First-principles data

| formula | space group | case | functional | remark | result | experiment |
|---|---|---|---|---|---|---|
| Ga4CuAu3Sr2 | C222, no. 21 | Hg_Ga center (site 1 of 3), substitution level 1/12 | N12 | doubtful: it includes the strain energy of another functional's geometry | energy of substitution 0.50 eV | - |
| Cd2MgCl6 | C2/m, no. 12 | nanosheet, 1-layer | HSE06+D3 | - | cleavage energy E_cl 0.14 J/m² | - |
| NiRhMg4 (1 0 0) | I422, no. 97 | thickness t = 12.4 Å | MACE-MPA-0 (machine-learned potential) | - | E_surf 1.25 J/m² | - |
| NiCuO2 | P6_3/mmc, no. 194 | - | vdW-DF-C09 | - | density of states N(E) averaged over approximately E_F ± 0.4 eV 0.522 states/eV per atom; spin polarization near E_F 63.53 %; largest atomic spin magnetic moment 0.730 μ_B | - |
| CuPd4 | I4/mmm, no. 139 | Ag_Cu center, substitution level 1/5 | vdW-DF-C09 | - | density of states N(E) averaged over approximately E_F ± 0.4 eV 1.489 states/eV per atom | - |
| AlMn3B4 | Pmmm, no. 47 | - | r2SCAN | doubtful: the cell may not be fully relaxed | largest atomic spin magnetic moment 1.972 μ_B | - |
| SnSr2O4 | Cmce, no. 64 | - | AM05 | - | theoretical maximum gap around the Fermi energy 2.917 eV; theoretical HOMO-LUMO gap 2.917 eV | optical gap 4.6 eV (roughly, at an unstated temperature, by optical absorption) |
| Ga4Ir2Sc | R-3m, no. 166 | neutral Ir_Ga center (10-fold site), pure-element reservoirs, 49-atom supercell | r2SCAN | doubtful | defect formation energy 0.88 eV | - |
| SrI2 | R-3m, no. 166 | nanosheet, 2-layer | mBEEF | - | theoretical energy gap 4.89 eV | - |
| Cu2Sb2Se5 | C2/m, no. 12 | - | vdW-DF2 | - | formation energy -0.16 eV atom⁻¹ | - |
| ZnIr2Sr | R-3m, no. 166 | Pt_Ir center, substitution level 1/16 | r2SCAN | - | density of states N(E) averaged over approximately E_F ± 0.4 eV 0.599 states/eV per atom | - |
| wolframite-type ScTaO4 | P2/c | Au substituting for Sc, 1 in 4 | PBEsol | - | theoretical maximum gap around the Fermi energy 1.878 eV; theoretical HOMO-LUMO gap 0.028 eV | - |
| HgZn4S4Se | Cm | neutral S vacancy (site 1 of 4), 30-atom cell | HSE06 | - | theoretical maximum gap around the Fermi energy 2.005 eV; theoretical HOMO-LUMO gap 2.005 eV | - |
| anti-Ruddlesden–Popper Ca4As2O | - | - | PBEsol | - | volume per atom 22.2 Å³/atom | - |
| Sr2AgO2Br | R-3m | Pb substituting for Ag, 1 in 4 | LAK | - | total spin moment per cell 1 μ_B; largest atomic spin magnetic moment 0.372 μ_B | - |
| ordered Mg0.2Cd0.8Se | - | slab model of the (010) surface, roughly 9 Å in thickness, a {110} face of the cubic parent, outermost selenium substituted with sulfur | r2SCAN | - | ionization energy 6.16 eV | - |
| Sn3InAg (0 0 1) | C2/m, no. 12 | thickness t = 17.4 Å | HSE06 | - | workfunction 4.09 eV | - |
| Al2NiCoIr2Hf2 | P-4m2, no. 115 | Ga_Al center, 12.5% Ga substitution | PBEsol | - | a-axis lattice constant 4.354 angstrom; c-axis length 6.167 angstrom; average nearest-neighbor distance at the 8-coordinate dopant site 2.686 angstrom; per-atom volume change ΔV/V_0 -0.017 % | - |
| SnZn2Zr5 | Fmmm, no. 69 | neutral V_Sn center, pure-element reservoirs, 32-atom supercell | OFR2 | doubtful: it includes the strain energy of another functional's geometry | defect formation energy 3.89 eV | - |
| Sn3Sc3Si2 | P-62m, no. 189 | - | PET-OMAD-S (machine-learned potential) | - | Hill shear modulus 22.41 GPa; E_VRH 60.95 GPa; elastic modulus C11 104.2 GPa; elastic modulus C12 72.92 GPa; elastic modulus C13 52.20 GPa; elastic modulus C33 95.05 GPa | - |
| NaAlSe2 | I-42d | - | r2SCAN | - | elastic-constant Debye temperature T_D 204.5 K | - |
| Ga6Te4SeS | Cm, no. 8 | nanosheet, 2-layer | HSE06+D3(BJ) | doubtful | conduction band minimum below the vacuum level 3.60 eV | - |
| CrLaCl6 | Fm-3m, no. 225 | - | PBEsol | - | formation energy -1.65 eV atom⁻¹ | - |
| scheelite-type MoSrO4 | - | Ti_Mo center, substitution level 1/4 | r2SCAN | - | total spin moment per cell 2 μ_B | - |